DFT results

According to DFT-HSE06, half-Heusler TiPtGe (#216) ((001) in-plane biaxial strain of +1.6%) has a theoretical smallest direct gap of 2.507 eV, an energy relative to the unstrained cell of 6.006 meV/atom and a mean in-plane stress, positive in tension of 3.308 GPa.
At the HSEsol level, Ag2CdGeSe3Te (Cm) (-0.8% biaxial strain in the (010) plane) shows a theoretical smallest direct gap of 0.695 eV, an energy relative to the unstrained cell of 0.885 meV/atom and a mean in-plane stress, positive in tension of -0.662 GPa.
At the DFT-r2SCAN level, BaB2SiSe6 (P1) shows a theoretical smallest direct gap of 2.780 eV.
At the EV93 level, kawazulite (Bi₂Te₂Se) (+3% [1-100] uniaxial strain, lateral dimensions fixed) shows a theoretical smallest direct gap of 0.538 eV. In the lab, unstrained Bi2Te2Se (R-3m) shows a band gap of 0.3 eV.
At the HISS level, orthorhombic CdZn₃Se₄ (#38) shows a theoretical smallest direct gap of 2.537 eV. Experimentally, CdZn3Se4 (alloy, F-43m) has a band gap of 2.46 eV (film, 15 K, photoluminescence).
According to DFT-HSE06, monoclinic MgCu₂SnSSe₃ (#8) has a theoretical smallest direct gap of 1.080 eV.
According to HISS, monoclinic TeO₂ (tellurium dioxide) (#5) has a theoretical smallest direct gap of 4.956 eV. When TeO2 (alpha-TeO2 (paratellurite), P41212) is measured, the smallest direct gap is 3.79 eV (powder, diffuse reflectance spectroscopy).
At the DFT-HSE06 level, tetragonal GeSe₂ (germanium diselenide) (#122) ((110) in-plane biaxial strain of +3%) shows a theoretical smallest direct gap of 2.751 eV. Experimentally, unstrained GeSe2 (P21/c) has a band gap of 2.5 eV (crystalline).
At the DFT (LDA) level, trigonal Mg₃ZnO₄ (#156) (under uniaxial strain of +1% in the [0001] direction) shows a theoretical smallest direct gap of 2.083 eV.
According to DFT-r2SCAN, trigonal La₃LuO₆ (#156) has a theoretical smallest direct gap of 4.373 eV.
According to mBJ, monoclinic AgPO₃ (silver metaphosphate) (#12) (at the lattice parameters of AgAsO₃) has a theoretical smallest direct gap of 2.185 eV.
According to DFT-PBEsol, monoclinic ScGe₂SbSe₅ (#8) has a theoretical smallest direct gap of 0.705 eV.
According to DD-RSH-CAM, MgF2 (Pa-3) has a theoretical smallest direct gap of 13.89 eV. When MgF2 (P42/mnm) is measured, the band gap is 12.2 eV.
At the BEEF-vdW level, tetragonal LiKMoO₄ (#82) shows a theoretical smallest direct gap of 4.514 eV.
According to MS-PBEl, Al2O3 (P63/mmc) has a theoretical smallest direct gap of 4.822 eV. As measured, Al2O3 (hR10, R-3c) has a band gap of 8.7 eV (ceramic, >99% purity).
According to vdW-DF3-opt1, trigonal Mg₃HgZn₄Se₈ (#156) has a theoretical smallest direct gap of 0.445 eV.
According to DFT-HSE06, rock-salt gallium nitride (#225) ((110)-plane biaxial strain: +4.5%, cell clamped out of plane) has a theoretical smallest direct gap of 2.769 eV, an energy relative to the unstrained cell of 66.87 meV/atom and a mean in-plane stress, positive in tension of 23.09 GPa. Experiment gives unstrained GaN (wurtzite, P63mc) a band gap of 3.3 eV.
At the r2SCAN+D3(BJ)-ATM level, rhombohedral InS (indium monosulfide) (#166) shows a theoretical smallest direct gap of 1.184 eV. When InS (Pnnm) is measured, the smallest direct gap is 2.45 eV (single crystal, 290 K, electroreflectance).
According to WC, orthorhombic Be₂Cd₃STe₄ (#44) has a theoretical smallest direct gap of 0.858 eV.
According to AM05, rhombohedral Sr₂LaNbO₆ (#148) has a theoretical smallest direct gap of 3.404 eV.
According to DFT-HSE06, β-hafnium nitride chloride has a theoretical smallest direct gap of 3.605 eV. In experiments on HfNCl (R-3m), the smallest direct gap is 4.0 eV (powder, optical spectroscopy).
According to DFT-PBEsol, AgBiSTe (R3m) (on the lattice of NaBiSTe) has a theoretical smallest direct gap of 0.660 eV.
At the HSE12 level, rhombohedral Cd₃HgTe₄ (#160) (at 2 GPa) shows a theoretical smallest direct gap of 1.325 eV. In experiments on Cd0.75Hg0.25Te (alloy, F-43m), the optical gap is 1.03 eV (film, electrodeposited, annealed at 300 C, optical absorption).
According to DFT-HSE06, rhombohedral Ga₂AlB₂P₅ (#160) has a theoretical smallest direct gap of 1.585 eV and a hole mass (harmonic mean over directions) of 0.321 m_e.